[BLYP] YBi2 (space group Cmcm, orthorhombic): volume = 32.6 Å³/atom
[PET-OMat-S+D3(BJ) (machine-learned potential)] HfZr4O10 (space group I4/m, tetragonal), under biaxial strain of +1.5% in the (001) plane: volume = 11.2 Å³/atom
[DFT (PBEsol)] FePb2TaO6 (space group Fm-3m, cubic) (remark: not the ground state): volume = 12.8 Å³/atom
[SCAN] B2 WMo: volume = 15.6 Å³/atom
[DFT (PBEsol)] GaInN2 (space group P3m1, trigonal): volume = 13.4 Å³/atom
[PET-MAD-S 1.6 (machine-learned potential)] WP (space group P63mc): volume = 16.2 Å³/atom; vs expt.: WP (Pnma): volume = 14.39 Å³/atom (diffraction)
[SevenNet-l3i5 (machine-learned potential)] ScAl2GaO6 (space group R3): volume = 9.8 Å³/atom
[DFT (PBEsol)] Cs2SnCl3I3 (space group R3m): volume = 38.4 Å³/atom